crystal  symmetry  case  theory  remark  result  lab value
Ca2SeF2  I4/mmm  -  PET-MAD-S 1.6+D3(BJ) (machine-learned potential)  -  volume 17.4 Å3/atom  -
1T-TiSe2  P-3m1, no. 164  -1.2% [1-100] uniaxial strain  DFT-LDA  -  computed energy gap 0.00 eV  unstrained TiSe2 (1T, normal state (1x1x1), P-3m1): band gap 0.08 eV (300 K, ARPES)
CsVSe3  C2221, no. 20  -  DFT-LDA  -  volume 25.4 Å3/atom  -
SrCu2Si  P63/mmc, no. 194  -  HSE  -  E_form -0.29 eV per atom  -
BaCrO3  Pm-3m, no. 221  cell parameters taken from BaMoO3  r²SCAN  -  lowest zone-centre optic mode frequency (negative when imaginary) -291.0 cm^-1  -
ZrPdCuSn  F-43m, no. 216  -  r²SCAN  -  electronic density of states near the Fermi level (within about 0.2 eV) 0.337 states/eV per atom; average Fermi velocity 6.793 10⁵ m/s  -
half-Heusler TiRhBi  -  -  MS2  -  computed energy gap 0.92 eV  -
TaWMo2C4  P3m1, no. 156  -  r2SCAN+SOC  -  volume 10.6 Å3/atom  -
Ba2MnZn2As2O2  I4/mmm, no. 139  -0.5% biaxial strain parallel to (001)  r2SCAN+rVV10  -  volume 18.9 Å3/atom  -
wurtzite ZnO  P63mc  -1% uniaxial strain along [1-100]  r²SCAN  -  cell length a 3.215 Å; length of lattice vector c 5.225 Å; density 5.737 g cm⁻³; average nearest-neighbor distance 1.969 Å; d_min(Zn–first shell) 1.969 Å; d_max from Zn to its first coordination shell 1.977 Å  unstrained ZnO (P63mc): a = 3.249 Å; unstrained ZnO (hexagonal (6mm), P63mc): density 5.68 g/cm³ (single crystal)
W2Co3Al  Cmmm, no. 65  -1.2% biaxial strain parallel to (001)  GGA-PBEsol  without LO-TO splitting  highest optical phonon frequency at Γ 447 cm^-1  -
MoFeCoPb  F-43m, no. 216  -  GGA-PBEsol  -  lowest zone-centre optic mode frequency (negative when imaginary) 129.3 cm^-1  -
Ga2AlP2As  P3m1  +3.6% biaxial strain in the (0001) plane  GGA-PBEsol  -  energy relative to the unstrained structure 27.52 meV atom⁻¹; average in-plane stress (tensile positive) 5.650 GPa  -
CsNO3  R3m, no. 160  -  LC-ωPBE  -  computed min. direct gap 11.02 eV  -
TaVMn4Ga2  I4/mmm, no. 139  -  DFT-LDA  doubtful  electronic density of states near the Fermi level (within about 0.2 eV) 0.722 states/eV per atom; spin polarisation in the vicinity of the Fermi level -66.05 %; max. atomic spin moment ms 1.469 μ_B  -
K2ScInO4  P2/m, no. 10  -  r²SCAN  -  ⟨d⟩ from the Sc site to its 6 NNs 2.163 Å  -
FeCuZn6  P4/mmm, no. 123  -  GGA-PBEsol  not the ground state  K0 123 GPa  -
TiZr3SeTe7  Pm, no. 6  -  r2SCAN+D3(BJ)  -  lowest zone-centre optic mode frequency (negative when imaginary) 24.89 cm^-1  -
Sn5Pb2Si3  R3m, no. 160  -  optB88-vdW  -  electronic density of states near the Fermi level (within about 0.2 eV) 0.338 states/eV per atom  -
Sr2SnPbO6  Cm, no. 8  -  r²SCAN  -  maximum phonon frequency at Γ (simulation cell) 662.4 cm^-1; mixing energy relative to SrSnO3 and SrPbO3 in the C2/m structure 2.755 meV atom⁻¹  -
CuFeSe2  P-4m2, no. 115  -  LDA+SOC  not the ground state  net spin moment 0.78 μ_B/atom  -
HfGa2  P6/mmm, no. 191  -  rev-vdW-DF2  -  volume 17.5 Å3/atom  HfGa2 (I41/amd): volume 17.36 Å³/atom (diffraction)
MnAl  Pm-3m, no. 221  -1.6% biaxial strain parallel to (110)  MACE-MPA-0 (machine-learned potential)  -  lowest zone-centre optic mode frequency (negative when imaginary) 266.2 cm^-1  -
fcc Ag  -  +1.6% [111] uniaxial strain  EAM (force field)  -  volume 17.2 Å3/atom  unstrained Ag (Fm-3m): volume 17.06 Å³/atom (diffraction)